Experimentally, EuO (Fm-3m) has a Debye temperature of 350 K (single crystal, from elastic constants, from ultrasonic elastic constants at 78 K).
Task: estimate the DFT (r2SCAN) result for rock-salt EuO.
Answer: longitudinal speed of sound 4.71 km/s, transverse speed of sound 2.75 km/s and Debye temperature 358 K

Experiment gives SnO2 (P42/mnm) a longitudinal speed of sound of 7.02 km/s (rutile), a transverse speed of sound of 3.75 km/s (rutile, polycrystal) and a Debye temperature of 570 K.
Q: What does vdW-DF-cx give for rutile SnO2?
A: The longitudinal speed of sound is 6.69 km/s, the transverse speed of sound is 3.57 km/s and the Debye temperature is 501 K.

Measurements on InN (P63mc) find a Debye temperature of 660 K (calorimetric, fit over narrow temperature range, heat capacity Debye fit).
Q: What does PBE+D3 give for wurtzite InN (P63mc)?
A: The longitudinal speed of sound is 5.40 km/s, the transverse speed of sound is 2.78 km/s and the Debye temperature is 369 K.

Q: What does PBE+D3 give for ZrSiS (P4/nmm)?
A: The longitudinal speed of sound is 7.32 km/s, the transverse speed of sound is 4.41 km/s and the Debye temperature is 567 K.

In the lab, AuIn2 (Fm-3m) shows a Debye temperature of 187 K.
Q: What does DFT (PBE) give for fluorite-type AuIn2?
A: The longitudinal speed of sound is 2.88 km/s, the transverse speed of sound is 1.39 km/s and the Debye temperature is 159 K.

Experimentally, Ni (Fm-3m) has a longitudinal speed of sound of 5608 m/s (293 K, unmagnetized, soft), a transverse speed of sound of 3 km/s (approximate) and a Debye temperature of 450 K (fcc).
Task: estimate the vdW-DF-cx result for Ni.
Answer: longitudinal speed of sound 6.23 km/s, transverse speed of sound 3.37 km/s and Debye temperature 506 K

Experiment gives Cd2Re2O7 (Fd-3m) a Debye temperature of 458 K.
Q: What does r2SCAN+D3 give for pyrochlore Cd2Re2O7?
A: The longitudinal speed of sound is 5.84 km/s, the transverse speed of sound is 3.19 km/s and the Debye temperature is 461 K.

When ZrZn2 (Fd-3m) is measured, the Debye temperature is 327 K (cubic Laves, MgCu2 type, calorimetric, low-temperature heat capacity).
Q: What does r2SCAN+D4 give for cubic Laves phase ZrZn2?
A: The longitudinal speed of sound is 5.36 km/s, the transverse speed of sound is 3.16 km/s and the Debye temperature is 410 K.